Simulation summary

Task: estimate the DFT-PBEsol result for NiMnF4 in Cmmm, No. 65 (uniaxial [100] strain of -2.4%, laterally clamped).
Answer: maximum local spin moment 4.313 μB and uniaxial stress (tension positive) -5.076 GPa

Task: estimate the DFT-PBE result for a sheet of PbO (-0.5% biaxial strain in its plane).
Answer: mean nearest-neighbour (NN) spacing 2.339 angstrom, vertical distance between the top and bottom atoms 2.412 angstrom, shortest O nearest-neighbour distance 2.339 angstrom and maximum first-shell O–neighbour separation r_max 2.339 angstrom

Task: estimate the SevenNet-l3i5 (machine-learned potential) result for V3TiO8 in C2/m, No. 12.
Answer: bulk modulus B_0 219 GPa

Q: What does DFT (r2SCAN) give for B2 RuZr in Pm-3m, No. 221 (under an applied pressure of 8 GPa)?
A: The near-Fermi-level density of states (DOS, window half-width ≈ 0.2 eV) is 0.255 states/eV per atom.

In experiments on TlI (Pm-3m), the volume is 36.99 Å³/atom (diffraction).
Q: What does PBE+SOC give for thallium iodide (TlI) in Fm-3m, No. 225?
A: The mean atomic volume is 44.8 Å³ per atom.

Experimentally, LiAg2Sn (Fm-3m) has a = 6.592 Å (293 K, diffraction).
Q: What does DFT-PBEsol give for Heusler LiAg2Sn in Fm-3m?
A: The cell length a is 6.550 angstrom, the crystal density is 8.070 g/cc and the mean nearest-neighbour (NN) spacing is 2.836 angstrom.

Q: What does DFT (LDA) give for MoPF in P-6m2?
A: The near-Fermi-level density of states (DOS, window half-width ≈ 0.2 eV) is 0.996 states/eV per atom and the degree of spin polarisation around E_F is 13.34 %.

Q: What does PET-OMat-S (machine-learned potential) give for Nb3WO8 in Cmmm?
A: The lowest optical-branch frequency at the BZ center (negative for an imaginary mode) is 95.26 cm-1.

Task: estimate the vdW-DF-cx result for ordered Ge0.25Si0.75 in P-4m2, No. 115.
Answer: computed minimum direct band gap 0.658 eV

Q: What does HSE06@PBE give for a sheet of Hf2SSe3 (+6% biaxial strain in its plane)?
A: The computed VBM–CBM gap is 2.17 eV.

Task: estimate the DFT-PBE result for CoRh in P-6m2, No. 187 ((11-20)-plane biaxial strain: +1.5%).
Answer: total magnetic moment per atom 1.26 Bohr magnetons per atom

Task: estimate the r2SCAN0 result for GaIn2As3 in I-4m2, No. 119.
Answer: computed VBM–CBM gap 1.04 eV

Q: What does PET-OMAD-S (machine-learned potential) give for CuPt-ordered In0.5Ga0.5As in R3m, No. 160?
A: The polycrystalline shear modulus in the Voigt-Reuss-Hill approximation is 28.93 GPa, the Young's modulus E in the Hill approximation is 74.29 GPa, the relative energy vs. the P3m1 polymorph is -2.76 meV per atom, the isotropic Poisson ratio (VRH) is 0.284, the Vickers hardness (empirical model) is 4.368 GPa and the polycrystalline longitudinal elastic wave velocity v_l is 4.199 km/s.

Task: estimate the DFT-PBE result for Ga8P5As3 in Pm.
Answer: directional harmonic mean hole mass ⟨1/m_h*⟩⁻¹ 0.166 m0

Q: What does DFT-PBEsol give for InAgNa2F6 in Fm-3m, No. 225?
A: The mean atomic volume is 16.9 Å³ per atom.

Q: What does PET-OMAD-S (machine-learned potential) give for ordered In0.5Ga0.5N in I-42d, No. 122?
A: The relative energy vs. the P-6m2 polymorph is -274.4 meV per atom.

Task: estimate the DFT (r2SCAN) result for ordered Hf0.5Zr0.5O2 in Pmn2_1, No. 31 (under an applied pressure of 20 GPa).
Answer: cell length a 3.178 angstrom, unit cell dimension b 9.450 angstrom, lattice parameter c 4.611 angstrom, crystal density 8.003 g/cc, mean nearest-neighbour (NN) spacing 2.032 angstrom and average of the 6 shortest interatomic distances from the Zr site 2.055 angstrom

Q: What does SevenNet-0 (machine-learned potential) give for Nb2Ti2HfN5 in R3m, No. 160 (remark: without LO-TO splitting)?
A: The top zone-centre optical mode is 552 cm-1.

Task: estimate the PW91 result for Nb2TaCN2 in P-6m2, No. 187 ((0001)-plane biaxial strain: +4.5%).
Answer: near-Fermi-level density of states (DOS, window half-width ≈ 0.2 eV) 0.443 states/eV per atom

Task: estimate the PW91 result for ordered Ga0.5Al0.5P in P3m1, No. 156 (under an applied pressure of 0.5 GPa).
Answer: lowest optical-branch frequency at the BZ center (negative for an imaginary mode) 90.16 cm-1

Q: What does DFT-PBEsol give for Mn4O5 in Cmcm, No. 63 (remark: not the ground state; doubtful: it includes the strain energy of another functional's geometry)?
A: The E_form is -1.56 eV/atom.

Task: estimate the DFT-PBEsol result for lithium orthotantalate (Li3TaO4) in Pmn2_1, No. 31 (uniaxially strained by +1% along [001]) (remark: doubtful).
Answer: directional harmonic mean hole mass ⟨1/m_h*⟩⁻¹ 3.700 m0

Task: estimate the DFT-PBE result for SiZr2GeO8 in Pmm2, No. 25 (remark: doubtful: it includes the strain energy of another functional's geometry).
Answer: E_form -2.40 eV/atom

Task: estimate the PET-OMat-S (machine-learned potential) result for L12 Ir3Zr in Pm-3m, No. 221.
Answer: polycrystalline shear modulus in the Voigt-Reuss-Hill approximation 154.4 GPa, Young's modulus E in the Hill approximation 386.9 GPa, single-crystal elastic constant C11 400.6 GPa, single-crystal elastic constant C12 191.0 GPa, single-crystal elastic constant C44 200.1 GPa and isotropic Poisson ratio (VRH) 0.253

In the lab, unstrained Cs2SnCl6 (cubic vacancy-ordered double perovskite, Fm-3m) shows an optical gap of 3.97 eV (powder, UV-visible reflectance/absorption).
Task: estimate the DFT-PBE result for vacancy-ordered double perovskite Cs2SnCl6 in Fm-3m (-2% biaxial strain in the (110) plane).
Answer: computed VBM–CBM gap 2.60 eV

Task: estimate the DFT (LDA) result for TiZrMn2O6 in R3, No. 146 ((0001)-plane biaxial strain: +0.75%).
Answer: cell length a 5.219 angstrom, lattice parameter c 13.82 angstrom, crystal density 5.272 g/cc, mean nearest-neighbour (NN) spacing 1.978 angstrom, shortest Ti nearest-neighbour distance 1.898 angstrom and maximum first-shell Ti–neighbour separation r_max 2.071 angstrom

Q: What does DFT-PBEsol give for hafnium silicate (HfSiO4) in Cmmm, No. 65 (under +4.5% shear between [010] and [100])?
A: The directional harmonic mean hole mass ⟨1/m_h*⟩⁻¹ is 1.852 m0, the strain energy is 4.401 meV per atom and the shear stress is 3.113 GPa.

Task: estimate the MACE-MPA-0 (machine-learned potential) result for Sb2Te in P4/nmm, No. 129 (remark: doubtful: it includes the strain energy of another functional's geometry).
Answer: E_form 0.18 eV/atom

Task: estimate the DFT (r2SCAN) result for A15 IrNb3 (+2.4% biaxial strain parallel to (001), zero out-of-plane strain).
Answer: strain energy 31.28 meV per atom and average of the two in-plane principal stresses (tension taken as positive) 12.14 GPa

Q: What does DFT-PBEsol give for Al8Fe4Th in I4/mmm, No. 139 (uniaxially strained by +1.5% along [110])?
A: The mean atomic volume is 14.7 Å³ per atom.

Q: What does DFT-PBEsol give for SiGe5 in I-4m2, No. 119 (under an applied pressure of 3 GPa) (remark: without LO-TO splitting)?
A: The top zone-centre optical mode is 408 cm-1.

Q: What does DFT-PBE give for Ni5Co4Fe2Mn in Pmm2, No. 25 (+1.6% biaxial strain parallel to (001), zero out-of-plane strain)?
A: The mean nearest-neighbour (NN) spacing is 2.515 angstrom, the shortest Ni nearest-neighbour distance is 2.505 angstrom and the maximum first-shell Ni–neighbour separation r_max is 2.563 angstrom.